Calculated properties

Within HSE06, Sn5Pb3Si2 in Cm, no. 8 is found to have a theoretical band gap of 0.00 eV.

Within mBEEF, MgCuO2 in Cmme, no. 67 (+1.5% axial strain in the [010] direction) is found to have a theoretical band gap of 0.00 eV.

Within HSE06, wurtzite-derived Mg2PN3 (-1% axial strain in the [001] direction) is found to have a theoretical smallest direct gap of 5.821 eV.

Within HISS, Ti4ZnCoN2 in Amm2 is found to have a density of states within about 0.2 eV of the Fermi level of 0.395 states/eV per atom.

Within r²SCAN, Ba4SnSiTe8 in Pm, no. 6 is found to have a lowest optical phonon at the zone centre (negative if imaginary) of -26.06 cm⁻¹.

Cs2CaCdP2 in P-4m2, no. 115 was studied in GGA-PBEsol, where its bulk modulus equals 25 GPa.

MgBeGe2P4 in I-4, no. 82 was studied in LDA, where its theoretical band gap equals 1.08 eV.

Ir4Cu3 in R3, no. 146 (at 10 GPa) was studied in GGA-PBEsol, where its density of states within about 0.2 eV of the Fermi level equals 0.921 states/eV per atom.

Within r²SCAN+D3(BJ), Nb3Si2 in P4/mbm, no. 127 is found to have a formation energy of -0.74 eV per atom.

Within GGA-PBEsol, TaIrSi in F-43m, no. 216 is found to have a volume of 17.1 Å³ per atom. Experimentally, TaIrSi (Pnma) has a volume of 14.64 Å³/atom (diffraction).

Within r²SCAN+SOC, TaNb4Mo in Cmmm (+2% uniaxial strain along [100], other dimensions held) is found to have a density of states within about 0.2 eV of the Fermi level of 1.216 states/eV per atom.

Within MACE-MPA-0 (machine-learned potential), 1T-palladium diselenide (under uniaxial strain of +2% in the [0001] direction, other dimensions fixed) is found to have a lowest optical phonon at the zone centre (negative if imaginary) of 103.8 cm⁻¹.

Within HSE06, Ni3Cu in R-3m, no. 166 (remark: doubtful) is found to have a volume of 11.4 Å³ per atom.

Within TM, molybdenum tetraboride (MoB4) in P63/mmc, no. 194 is found to have a volume of 8.1 Å³ per atom.

ordered AuIn0.5Al1.5 in P-4m2, no. 115 was studied in r²SCAN, where its phonon-limited resistivity at 300 K equals 7.0 μΩ cm.

Ca2LaN2 in R-3m, no. 166 was studied in rVV10, where its density of states within about 0.2 eV of the Fermi level equals 0.194 states/eV per atom, its shear modulus (Hill average) equals 17.37 GPa, its Young's modulus (Hill average) equals 46.48 GPa, its elastic constant C11 equals 130.2 GPa, its elastic constant C12 equals 38.20 GPa and its elastic constant C13 equals 13.10 GPa.

ordered Mg0.25Zn0.75O in P-43m, no. 215 (at 8 GPa) was studied in GGA-PBEsol (remark: without LO-TO splitting), where its highest zone-center phonon equals 576 cm⁻¹.

Within r²SCAN+rVV10+SOC, NaScOsH6 in F-43m, no. 216 is found to have an electron effective mass of 0.97 electron masses.

Within vdW-DF3-opt1, hafnium ditelluride (HfTe2) in P63mc, no. 186 is found to have a density of states within about 0.2 eV of the Fermi level of 0.307 states/eV per atom.

Within LDA, WTaTe4 in R3m (remark: doubtful: it includes the strain energy of another functional's geometry) is found to have a formation energy of -0.11 eV per atom.

Within GGA-PBEsol, Mg2Sn4Te2SSe3 in Cm, no. 8 is found to have a formation energy of -0.60 eV per atom.

Li3VSe2Te2 in Cmm2, no. 35 (in the Li3NbSe2Te2 lattice) was studied in MACE-MPA-0 (machine-learned potential), where its lowest optical phonon at the zone centre (negative if imaginary) equals 44.20 cm⁻¹.

ScAgIn2 in Fm-3m was studied in r²SCAN, where its density equals 7.501 g/cm³, its mean distance to the nearest neighbour equals 3.018 Å, its lattice constant a equals 6.970 Å and its mean distance from the In site to its 8 nearest neighbours equals 3.018 Å.

B4 zinc oxide (under biaxial strain of +2.4% in the (10-10) plane) was studied in LDA, where its volume equals 11.6 Å³ per atom. When unstrained ZnO (P63mc) is measured, the volume is 11.90 Å³/atom (293 K, diffraction).

Within BLYP, Rb2MgSiTe4 in I-42m, no. 121 is found to have an electron effective mass of 0.55 electron masses.

Within MACE-MPA-0+D3(BJ) (machine-learned potential), K2Li2SnTe4 in Fmm2, no. 42 (under biaxial strain of +1.2% in the (001) plane) is found to have a volume of 31.4 Å³ per atom.

Within MACE-MPA-0 (machine-learned potential), Zr4N2TeSe in P-6m2, no. 187 (remark: without LO-TO splitting) is found to have a highest zone-center phonon of 453 cm⁻¹.

dicobalt silicide (Co2Si) in Fm-3m, no. 225 (under biaxial strain of -2% in the (001) plane) was studied in OFR2, where its density of states within about 0.2 eV of the Fermi level equals 1.330 states/eV per atom, its mean Fermi velocity equals 3.177 10⁵ m/s, its spin polarisation near the Fermi level equals -31.11 %, its largest spin moment on one atom equals 0.202 μB, its energy relative to the unstrained cell equals 9.716 meV/atom and its mean in-plane stress, positive in tension equals -6.443 GPa.

MoNi2Al in P4/mmm was studied in SCAN (remark: doubtful: it includes the strain energy of another functional's geometry), where its formation energy equals -0.35 eV per atom.

TaFePtPd in I-4m2 (+2% biaxial strain in the (001) plane, other dimensions held) was studied in EAM (force field) (remark: doubtful: it relaxed to a cell whose proportions differ from the given one's by over 8%), where its lowest optical phonon at the zone centre (negative if imaginary) equals 115.9 cm⁻¹.

Within HSE03, PdNi2AgCu2 in Cmmm, no. 65 is found to have a density of states within about 0.2 eV of the Fermi level of 0.270 states/eV per atom, a spin polarisation near the Fermi level of -8.30 % and a largest spin moment on one atom of 0.973 μB.

Within r²SCAN+SOC, Ga3SbNAs3 in Pmm2, no. 25 is found to have a volume of 21.4 Å³ per atom.